First-principles data

We ran r2SCAN+rVV10 on thallium antimony sulfide (TlSbS2) in C2/c and found that its magnetic moment is 0.00 μB/atom.
We ran DFT-r2SCAN on strontium tellurite (SrTeO3) in R3m and found that its magnetic moment is 0.00 μB/atom.
When YPdGa in Pnma is calculated with DFT-r2SCAN, the magnetic moment is 0.00 μB/atom.
When PrPdCd4 in Cmcm is calculated with DFT-r2SCAN (remark: 4f moments left out), the magnetic moment is 0.00 μB/atom.
When RuCu2AlSi in P4/nmm is calculated with DFT-PBEsol, the magnetic moment is 0.00 μB/atom.
When potassium hexabromopalladate(IV) (K2PdBr6) in Fm-3m is calculated with r2SCAN+rVV10, the magnetic moment is 0.00 μB/atom.
We ran r2SCAN+rVV10 on Cs3BAs2 in C2/c and found that its magnetic moment is 0.00 μB/atom.
We ran DFT-PBE on Mg5HgTl3Al in P4mm and found that its magnetic moment is 0.00 μB/atom.
When NaBiTeO6 in P312 is calculated with DFT-r2SCAN, the magnetic moment is 0.00 μB/atom.
When Ti2O3(CNO)2 in C2/m is calculated with r2SCAN+rVV10, the magnetic moment is 0.00 μB/atom.
When ErVO4 in I41/a is calculated with DFT-r2SCAN (remark: 4f moments left out), the magnetic moment is 0.00 μB/atom.
We ran DFT-r2SCAN on lithium cuprate (Li2CuO2) in C2/m and found that its magnetic moment is 0.00 μB/atom. Experiment gives Li2CuO2 (Immm) a saturation moment per atom of 0.198 μB (single crystal, in a saturating field, 1.45 K, pulsed-field magnetization to 60 T).